First-principles data

SnTiZrSe6 in P3m1, +1.5% uniaxial strain along [0001]
functional: rVV10
remark: doubtful: the gap is so narrow that the bands may be crossed or inverted
computed direct band gap: 0.254 eV

Li2ClI in I-42d, -3% biaxial strain in the (001) plane
functional: mBJ
computed direct band gap: 6.417 eV

hexagonal cadmium(II) telluride, +3% shear strain between [11-20] and [1-100]
functional: r2SCAN
computed direct band gap: 1.150 eV
measured: CdTe (P63mc): band gap = 1.47 eV (film, UV-Vis absorption)

Cd5SeTe4 in Imm2
functional: GW (G0W0@r2SCAN)
computed direct band gap: 1.424 eV
measured: Cd5SeTe4 (alloy, F-43m): band gap = 1.43 eV (photoluminescence)

AgCd2GaO4 in Pmn21
functional: r2SCAN
computed direct band gap: 0.533 eV

Zn2Mg2S3Se in Pm, +0.8% uniaxial strain along [010]
functional: HSE06
computed direct band gap: 3.410 eV

B5N4P in I-4
functional: HSE12s
computed direct band gap: 4.968 eV

GaZrCN in R3m
functional: r2SCAN
computed direct band gap: 2.273 eV

Y2MgSiO6 in I4/m
functional: HSE06
computed direct band gap: 5.342 eV

Al2GaYN4 in Cm, on the lattice of ScGaAl2N4
functional: HSE06
computed direct band gap: 4.355 eV

AlIn4PAs4 in R3m, -1% uniaxial strain along [11-20]
functional: PBEsol0
computed direct band gap: 1.554 eV
energy difference ΔE with respect to the unstrained lattice: 0.756 meV/atom
uniaxial stress (tension positive): -0.941 GPa

W3MoS5Se3 in P3m1, -0.8% uniaxial strain along [11-20]
functional: rVV10
computed direct band gap: 1.106 eV